{"formula": "Sr2HfCrO6", "sg": "C2/m", "xc": "r²SCAN", "magnetization M [μB per atom]": 0.2}
{"formula": "LiScF4", "sg": "R-3m", "case": "+4.5% shear strain between [0001] and [1-100]", "xc": "GGA-PBEsol", "remark": "doubtful", "hole effective mass m_h* harmonically averaged over directions [m₀]": 2.195}
{"formula": "rocksalt GeSe", "sg": "Fm-3m", "xc": "r²SCAN", "average volume per atom [Å^3/atom]": 22, "experimental value": "GeSe (Pnma): volume 22.57 Å³/atom (diffraction)"}
{"formula": "3R-WS2", "case": "under an applied pressure of 1.5 GPa", "xc": "PET-OMAD-S+D3(BJ) (machine-learned potential)", "remark": "without LO-TO splitting", "maximum zone-center phonon frequency (no LO-TO splitting) [cm⁻¹]": 440, "experimental value": "WS2 (P63/mmc): highest zone-centre phonon 438 cm⁻¹ (at 300 K, by infrared reflectance, on a pressed pellet)"}